DFT results

Q: What does r2SCAN give for LaGd3 [No. 194]?
A: The density is 7.17 g/cm³, the energy above competing phases is 19 meV/atom, the cohesive energy is 3.99 eV/atom and the states at Fermi level is 0.66 per eV per atom.

Task: estimate the r2SCAN+rVV10 result for CuAlP2S6 [No. 4].
Answer: net magnetic moment 0.00 μB/atom

Q: What does r2SCAN give for Ca2Ag3Ga [No. 8]?
A: The volume is 22.5 Å³/atom.

Q: What does r2SCAN give for Mg2InTaO6 [No. 146]?
A: The density is 6.54 g/cm³, the energy above competing phases is 20 meV/atom and the cohesive energy is 5.83 eV/atom.

Task: estimate the r2SCAN result for an isolated Sb solute atom in FeCo3B4 [No. 6].
Answer: heat of solution of Sb 5.44 eV, heat of solution of Sb at saturation 5.44 eV and change of volume by one atom of Sb 9.6 Å³

Q: What does HSE06 give for Y3AlN2 [No. 194]?
A: The calculated band gap is 0.00 eV.

Task: estimate the r2SCAN result for the (310) surface of Pb2TeO5 [C2/c] (remark: perhaps lowered by a distortion).
Answer: surface energy 0.48 J/m2

Q: What does r2SCANh give for YGa15As12P4 [No. 160]?
A: The formation energy is -0.51 eV/atom.

Task: estimate the r2SCAN result for Sr2Pd3In [No. 166].
Answer: density 7.69 g/cm³, energy above competing phases 20 meV/atom, cohesive energy 3.73 eV/atom and states at Fermi level 0.43 per eV per atom

Task: estimate the r2SCAN+U result for NaFeF3 [No. 63].
Answer: bulk modulus 68 GPa

Task: estimate the r2SCAN+D4 result for TiSe5 [No. 63].
Answer: density 4.98 g/cm³, energy above competing phases 5 meV/atom and states at Fermi level 0.01 per eV per atom

Task: estimate the r2SCAN+rVV10 result for ZnBeSe2 [No. 115].
Answer: formation energy -0.86 eV/atom

Q: What does HSE06 give for SrCaMg(BO3)2 [No. 8]?
A: The net magnetic moment is 0.00 μB/atom.

Q: What does r2SCAN give for a neutral Pd monovacancy (VPd) in LaPd2Ga2 [No. 129] (Pd-rich conditions)?
A: The formation energy is 1.42 eV.

Q: What does r2SCAN give for BaSrAg3 [Cmcm]?
A: The calculated band gap is 0.00 eV.

Task: estimate the r2SCAN+rVV10 result for AgCd2GaSe4 [I-42m].
Answer: density 5.65 g/cm³, energy above competing phases 2 meV/atom and cohesive energy 3.08 eV/atom
When AgCd2GaSe4 (orthorhombic wurtzite superstructure) is measured, the density is 5.763 g/cm³ (calculated from lattice parameters).

Q: What does r2SCAN give for Li5RhZn2 [No. 55]?
A: The shear modulus is 15 GPa and the Young's modulus is 39 GPa.

Q: What does r2SCAN give for Hf5Re4Cu [No. 123]?
A: The shear modulus is 75 GPa and the Young's modulus is 198 GPa.

Q: What does r2SCAN give for V3SiN(1 3 0) [No. 63]?
A: The surface energy is 1.61 J/m2.

Q: What does r2SCAN give for Tb2PtCu [No. 26]?
A: The shear modulus is 30 GPa and the Young's modulus is 81 GPa.

Task: estimate the r2SCAN result for Ca2H3Br [P-3m1].
Answer: net magnetic moment 0.00 μB/atom

Q: What does r2SCAN+rVV10 give for RbCuPdSe5 [No. 11]?
A: The volume is 25.0 Å³/atom.

Task: estimate the r2SCAN+rVV10 result for BaAl2O4 [P6322].
Answer: volume 14.7 Å³/atom
In the lab, it shows a volume of 14.82 Å³/atom (diffraction).

Task: estimate the r2SCAN result for TlDySe2 [No. 166].
Answer: density 7.51 g/cm³ and energy above competing phases -48 meV/atom
In experiments on it, the density is 7.44 g/cm³ (α-NaFeO2 type, X-ray).